Computed values

We ran PBE0 on monoclinic LaScSi2O7 in C2 (at 16 GPa) and found that its calculated smallest direct gap is 7.833 eV. When tetragonal Y2Se2Te in I-4m2 is calculated with hybrid DFT (HSE06), the calculated smallest direct gap is 1.216 eV. We ran PBE+D3(BJ) on trigonal ordered Mg0.5Zn0.5O in P3m1 and found that its calculated smallest direct gap is 1.792 eV. Experimentally, Mg0.5Zn0.5O (alloy, P63mc) has a band gap of 4.5 eV (film). When orthorhombic ordered Cd0.5Zn0.5Te in Pmn21 is calculated with DFT-PBEsol, the calculated smallest direct gap is 0.739 eV.